DFT results

According to DFT-HSE06, IrSbSe4 (P21/m) has a calculated band-gap energy of 0.00 eV.

According to DFT-HSE06, MnMo2S4 (C2/m) has a calculated band-gap energy of 1.02 eV.

At the DFT-r2SCAN level, MgInBr3 (Pnma) shows a calculated band-gap energy of 2.29 eV.

As measured, MgTa2O6 (P42/mnm) has an optical gap of 4.28 eV (at an unstated temperature, from the absorption edge in transmission, on a single crystal). According to DD-r2SCANH with spin-orbit coupling, trirutile MgTa2O6 has a calculated band-gap energy of 5.19 eV.

At the DFT-HSE06 level, Gd7FeSc8O16 (R-3m) shows a calculated band-gap energy of 0.00 eV.

According to DFT-HSE06, PuNbO4 (C2/c) has a calculated band-gap energy of 2.88 eV.

At the r2SCAN+rVV10 level, Ac3Au11 (Immm) shows a calculated band-gap energy of 0.00 eV.

At the r2SCAN0 level, Mg15TiSi8O32 (R-3m) shows a calculated band-gap energy of 3.67 eV.